First-principles data

[optB86b-vdW] MnRh₂In (space group P4/mmm, #123): volume = 15.1 Å³/atom
[hybrid DFT (HSE06)] TiRhAgAl (space group I-4m2), on the lattice of TiCoAgAl: theoretical band gap = 0.00 eV
[DFT (PBEsol)] Mn₆CN₂ (space group P3̄1m, #162): volume = 9.3 Å³/atom
[DFT (PBEsol)] Y₄FeRuCo₂ (space group Pm, #6), +1.5% biaxial strain in the (010) plane, other dimensions held: net moment = 0.26 μB/atom
[DFT (r2SCAN)] PbMg₂ZnSe₄ (space group Pm, #6): volume = 27.9 Å³/atom
[hybrid DFT (HSE06)] ZnAsP (space group R3m, #160): theoretical band gap = 0.00 eV
[optPBE-vdW] FeCoNi₂ (space group I4/mmm, #139): theoretical band gap = 0.00 eV
[WC] Hf₂ZrPbO₈ (space group P4̄2m, #111) (remark: doubtful: it includes the strain energy of another functional's geometry): energy of formation = -3.02 eV/atom
[optPBE-vdW] Mn₂Co₃Ni₅ (space group P4/mmm, #123), on the lattice of Mn2Pt3Ni5: density of states within about 0.2 eV of the Fermi level = 1.267 states/eV per atom, spin polarisation near the Fermi level = -71.59 %, largest spin moment on one atom = 3.520 μB
[rVV10] C₆H₁₁NO₅ (space group P1, #1), at 1 GPa: volume = 7.8 Å³/atom; vs expt.: C6H11NO5 (P1) at ambient pressure: volume 8.15 Å³/atom (150 K, diffraction)
[WC] LaPt (space group P6₃/mmc, #194): bulk modulus = 92 GPa
[PET-OMat-S (machine-learned potential)] MgNi6As4 (space group P-6m2): volume = 13.7 Å³/atom
[DFT (PBEsol)] WCo₃ (space group P6̄m2, #187): density of states within about 0.2 eV of the Fermi level = 1.135 states/eV per atom, mean Fermi velocity = 2.771 10⁵ m/s, spin polarisation near the Fermi level = -21.10 %, largest spin moment on one atom = 1.673 μB
[GLLB-SC] Cd₃GeS₃Te (space group Amm2, #38), -1.5% biaxial strain in the (001) plane: mean electron mass = 0.45 m_e
[DFT (LDA)] Fe₂Si (space group P3̄m1, #164), +1.6% uniaxial strain along [0001]: theoretical band gap = 0.00 eV
[hybrid DFT (HSE06)] Pt₂NiAl₄ (space group R3̄m, #166): volume = 14.8 Å³/atom